Simulation summary

compound & symmetry & system & method & remark & result & lab value \\
\hline
Ir$_4$Ni$_3$Ga & I4/mmm & - & DFT (PBEsol) & - & formation energy -0.04 eV atom⁻¹ & - \\
BaZnPb$_6$ & P4/mmm & - & hybrid DFT (HSE06) & without LO-TO splitting & highest optical phonon frequency at Γ 106 1/cm & - \\
chalcopyrite ZnGeAs2 & I-42d & - & DFT (PBEsol) & - & computed smallest direct gap 0.147 eV & band gap = 1.15 eV (chalcopyrite, 300 K) \\
NiO & R-3m & +1.5% uniaxial strain along [1-100] & PBEsol+U & - & volume 8.7 A^3/atom & unstrained NiO (Fm-3m): volume = 9.11 Å³/atom (diffraction) \\